CuAlSTe (I2₁2₁2₁) was studied in GGA-PBEsol, where its polycrystalline transverse sound velocity equals 2.476 km s⁻¹ and its Debye temperature derived from elastic moduli equals 294.1 K.
Within WC, Ir₂InPb (P4/mmm) is found to have a theoretical VBM–CBM gap of 0.00 eV.
Within GGA-PBEsol, CsRbTe₂ (Pmc2₁) (-1% biaxial strain in the (001) plane) is found to have a theoretical VBM–CBM gap of 0.93 eV.
RbKS₅ (Cm) was studied in r²SCAN, where its cell volume per atom equals 31.1 Å³ per atom.
Within GGA-PBEsol, O3-NaCoO2 (R-3m) (remark: without LO-TO splitting) is found to have a highest Γ-point phonon frequency of 577 cm-1. Measurements on NaCoO2 (R-3m) find a highest zone-centre phonon of 586.4 cm⁻¹ (alpha, three-layer hexagonal cell, powder, 300 K, Raman).
SrAgZn2Al (Imm2) was studied in HSE, where its density of states within about 0.2 eV of the Fermi energy equals 0.431 states/eV per atom.
Within DFT-LDA, CuAu-ordered CuInS₂ (-1% biaxial strain in the (001) plane) is found to have a lowest Γ-point phonon frequency excluding acoustic modes (imaginary reported as negative) of 66.46 cm-1.
BaAs₂P (C2/m) was studied in HSE, where its theoretical VBM–CBM gap equals 0.99 eV.
Ca₃Cd₂Sb₄ (C2/m) was studied in DFT-LDA, where its theoretical VBM–CBM gap equals 0.00 eV.
GaIn₃As₂BiSb (Cm) was studied in PET-OMat-S (machine-learned potential), where its cell volume per atom equals 32.2 Å³ per atom.
Within r²SCAN, CaLa₂Se₃ (P3̄m1) is found to have an electrical resistivity at 300 K of 48.0 uOhm cm.
Within MACE-MPA-0 (machine-learned potential), MgLaNO (Pmc21) (remark: without LO-TO splitting) is found to have a highest Γ-point phonon frequency of 469 cm-1.
Within PET-OMAD-S (machine-learned potential), CaLa₃Pd₂Zn₄ (C2) is found to have a ΔE_f of -0.52 eV atom⁻¹.
SrCa2Sb2 (P-3m1) was studied in GGA-PBEsol, where its orientationally averaged refractive index in the long-wavelength limit equals 2.880.
Cs₂KH₆N₃ (Cm) was studied in HSE, where its cell volume per atom equals 17.8 Å³ per atom.
Within HSE12s, BaPdZn2Al (Imm2) (at 2 GPa) is found to have a theoretical VBM–CBM gap of 0.00 eV.